Computed values

At the PBEsol level, MgGeO2 (R-3m) shows an elastic constant C33 of 277.3 GPa, an elastic constant C44 of 53.90 GPa, a Poisson's ratio (Hill average) of 0.300, a longitudinal speed of sound in a polycrystal of 6.812 km/s, a transverse speed of sound in a polycrystal of 3.643 km/s and an elastic Debye temperature of 540.3 K.

According to LDA, BeZnSeTe (R3m) has a theoretical smallest direct gap of 1.368 eV.

At the PBEsol level, ScAl2N3 (P3m1) (same cell size and shape as GaAl2N3) shows a hole mass (harmonic mean over directions) of 1.584 m_e.

According to SevenNet-0 (machine-learned potential), AlSb (ε_[110] = +3%, uniaxial) has a volume of 30.5 Å³ per atom. In experiments on unstrained AlSb (F-43m), the volume is 28.86 Å³/atom (diffraction).